Simulation summary

L12 MnNi3; WC (remark: doubtful: it includes the strain energy of another functional's geometry); enthalpy of formation: -0.11 eV/atom
SiTa (Pnma); MS-B86bl; DOS within ~0.4 eV of EF: 0.522 states/eV per atom
RbKCu2C4 (Pmmm), 2 + 2 superlattice; HSE; strong-absorption edge at α = 10 × 10⁴ cm⁻¹: 3.621 eV; reflectance at 589 nm: 8.682 %; real refractive index (589 nm): 1.835; extinction coefficient k at 589 nm: 0.000; real refractive index (193 nm): 1.370; extinction coefficient k at 193 nm: 0.523
NiB (Cmcm); RPA@r²SCAN; enthalpy of formation: -0.18 eV/atom; vs experimental value: formation enthalpy = -46 kJ/mol (quoted from thermochemical reference data)
SrCaMgGa7 (Pmm2), 1 + 1 superlattice; PET-OMat-S (machine-learned potential); average volume per atom: 21.7 Å³ per atom
CMgZn (P3m1), 3 + 3 superlattice; GGA-PBEsol; Debye temperature from elastic constants: 593.0 K
FeRhTi2 (Fm-3m); optPBE-vdW; average volume per atom: 14.1 Å³ per atom
AgAl2CuO4 (R-3m), 1 + 1 superlattice; MACE-MPA-0 (machine-learned potential); average volume per atom: 10.9 Å³ per atom
TiO2 (I41/amd); HSE; electron effective mass: 0.91 m_e; vs experimental value: TiO2 (anatase, I41/amd): electron mass = 1 m_e (single crystal)
MgZrCo2Ni2 (P-4m2), 2 + 2 superlattice; HSE (remark: doubtful: the cells may be in different spin or electronic states, so their differences needn't come from the stated change); DOS within ~0.4 eV of EF: 0.398 states/eV per atom; spin polarization ratio near the Fermi energy: -5.17 %; largest atomic spin magnetic moment: 1.599 μ_B
AlNbTaW (P4mm), 1 + 1 superlattice; r²SCAN; average volume per atom: 16.8 Å³ per atom
Co3GaSc4 (P4/mmm); r²SCAN; computed band gap: 0.00 eV
CoNi3Al2 (Cm); r²SCAN; DOS within ~0.4 eV of EF: 0.679 states/eV per atom; spin polarization ratio near the Fermi energy: -33.27 %; largest atomic spin magnetic moment: 1.562 μ_B
Mn2Rh2Co2AlGa (P-4m2), 1 + 1 superlattice; SevenNet-l3i5 (machine-learned potential); K0: 158 GPa
AlGaNp (P6/mmm), 1 + 1 superlattice; GGA-PBEsol; K0: 87 GPa
ordered Mg0.75Zn0.25Se (P-43m); PBEsol+D3; largest normal-mode wavenumber at the simulation cell's Brillouin-zone center: 318.2 1/cm; 50th-percentile optical transition energy: 5.787 eV; Poisson's ratio from the Hill-averaged bulk and shear moduli: 0.364; longitudinal wave velocity of the polycrystalline aggregate: 4.519 km/s; transverse elastic wave velocity in the polycrystal: 2.089 km/s; Debye temperature from elastic constants: 241.4 K